Simulation summary

β-CuCNS (No. 186), -1.5% uniaxial strain along [11-20] by PBEsol => calculated band gap 1.85 eV [experiment: unstrained CuCNS (P63mc): band gap 3.6 eV]
C16H22O8 (No. 2) by r2SCAN+D3(BJ) => calculated band gap 2.98 eV
AgCd2AlSe4 (No. 38) by SCAN+rVV10 => calculated band gap 0.00 eV
HfV8Mo2W (No. 156), at 10 GPa by WC => calculated band gap 0.00 eV